{"compound": "tetragonal ordered Sn0.1Si0.4Ge0.5", "space_group": "I-4", "system": "-0.8% strain applied along the [001] axis", "method": "r2SCAN", "a-axis lattice constant [angstrom]": 8.948, "c [angstrom]": 5.611, "crystal density [g/cc]": 4.393, "average nearest-neighbor distance [angstrom]": 2.420, "minimum first-shell distance around Si [angstrom]": 2.396, "maximum distance from Si to its first-shell neighbors [angstrom]": 2.418}
{"compound": "ZrVS4", "system": "sheet", "method": "r2SCAN+rVV10", "mean density of states in a window of roughly ±0.2 eV centred on E_F [states/eV per atom]": 0.311, "spin polarisation near the Fermi level [%]": 95.23, "max. atomic spin moment m_s [μB]": 1.225}
{"compound": "orthorhombic Hf2GeSiO8", "space_group": "Cmm2", "method": "PBEsol", "calculated E_g (direct) [eV]": 2.760}
{"compound": "trigonal ordered GaSe0.25S0.75", "space_group": "P3m1", "system": "ε_biax = +1% in the (0001) plane", "method": "PET-OMat-S+D3(BJ) (machine-learned potential)", "atomic volume [Å³/atom]": 22.6}
{"compound": "trigonal CrNiSe2", "space_group": "P-3m1", "system": "+0.8% strain applied along the [1-100] axis", "method": "PBE", "net spin moment [Bohr magnetons per atom]": 0.56}
{"compound": "monoclinic AuSbS2", "space_group": "C2/m", "system": "at p = 0.5 GPa", "method": "r2SCAN", "calculated band gap [eV]": 0.00}
{"compound": "tetragonal ordered Hf0.5Zr0.5O2", "space_group": "P-4m2", "system": "ε_biax = -2% in the (001) plane", "method": "SevenNet-0+D3(BJ) (machine-learned potential)", "strain energy per atom [meV atom⁻¹]": 14.71, "mean in-plane stress (negative in compression) [GPa]": -10.49}
{"compound": "orthorhombic In3Al2As2Sb3", "space_group": "Imm2", "system": "-1% strain applied along the [001] axis", "method": "PBE", "maximum distance from In to its first-shell neighbors [angstrom]": 2.829, "mean ε_trans [%]": 0.332}
{"compound": "TiNb3O8", "space_group": "Immm", "system": "at 16 GPa", "method": "r2SCAN", "atomic volume [Å³/atom]": 10.8}
{"compound": "beta′-AgZn", "method": "MACE-MPA-0 (machine-learned potential)", "E_form [eV per atom]": -0.05, "expt.": "formation enthalpy -13 kJ/mol"}
{"compound": "Ni3Cu3Sn2", "space_group": "Pmm2", "system": "+1% uniaxial strain along [001]", "method": "PBEsol", "maximum distance from Ni to its first-shell neighbors [angstrom]": 2.804, "mean ε_trans [%]": -0.363}
{"compound": "TlSe-type In0.5Ga0.5Se", "method": "r2SCAN", "atomic volume [Å³/atom]": 26.1}
{"compound": "trigonal FeMoPBi", "space_group": "P3m1", "system": "+2.25% [0001]/[1-100] shear strain", "method": "PBEsol", "calculated band gap [eV]": 0.00}
{"compound": "wurtzite gallium(III) antimonide", "method": "PET-OMAD-S (machine-learned potential)", "remark": "without LO-TO splitting", "highest-frequency Γ mode without LO–TO splitting [1/cm]": 215, "expt.": "GaSb (zinc blende, F-43m): highest zone-centre phonon 225.6 cm⁻¹ (Raman scattering)"}
{"compound": "CsSnBr2I", "space_group": "Amm2", "method": "PBEsol", "remark": "doubtful: the gap is so narrow that the bands may be crossed or inverted", "calculated E_g (direct) [eV]": 0.047, "expt.": "CsSnBr2I (alloy, Pm-3m): band gap 1.62 eV (diffuse reflectance)"}
{"compound": "SrCaHf2O6", "space_group": "P4/mmm", "method": "PET-MAD-S 1.6 (machine-learned potential)", "atomic volume [Å³/atom]": 13.7}
{"compound": "Fe3O4", "space_group": "Fd-3m", "system": "+1.6% biaxial strain in the (110) plane", "method": "PBEsol", "remark": "not the ground state", "net spin moment [Bohr magnetons per atom]": 0.86, "expt.": "unstrained Fe3O4 (inverse spinel, Fd-3m): saturation moment per atom 0.586 μB (low temperature)"}
{"compound": "rhombohedral SrTi2SnO6", "space_group": "R32", "method": "PBE", "orientationally averaged effective hole mass (harmonic average) [m_e]": 1.057}
{"compound": "tetragonal TiVO4", "space_group": "I-4m2", "system": "+2.4% strain applied along the [001] axis", "method": "PBE", "mean ε_trans [%]": -0.693}
{"compound": "cubic BaSrFeBiSe6", "space_group": "F-43m", "system": "at p = 1.5 GPa", "method": "PBEsol", "mean density of states in a window of roughly ±0.2 eV centred on E_F [states/eV per atom]": 0.828, "spin polarisation near the Fermi level [%]": -27.58, "max. atomic spin moment m_s [μB]": 2.358}
{"compound": "ZrSnS4", "system": "2D form, with the lattice vectors of TiSnS4", "method": "PBEsol", "workfunction [eV]": 6.27}
{"compound": "trigonal SnGa4Te7", "space_group": "P-3m1", "method": "PBE+D3", "mean density of states in a window of roughly ±0.4 eV centred on E_F [states/eV per atom]": 0.428}
{"compound": "ZrSiS", "space_group": "P4/nmm", "system": "+2.4% biaxial strain in the (001) plane", "method": "r2SCAN", "lowest zone-center optical phonon frequency (negative if imaginary) [1/cm]": 122.9}
{"compound": "orthorhombic Sc2InGaN4", "space_group": "Cmmm", "method": "PBEsol", "calculated E_g (direct) [eV]": 0.420}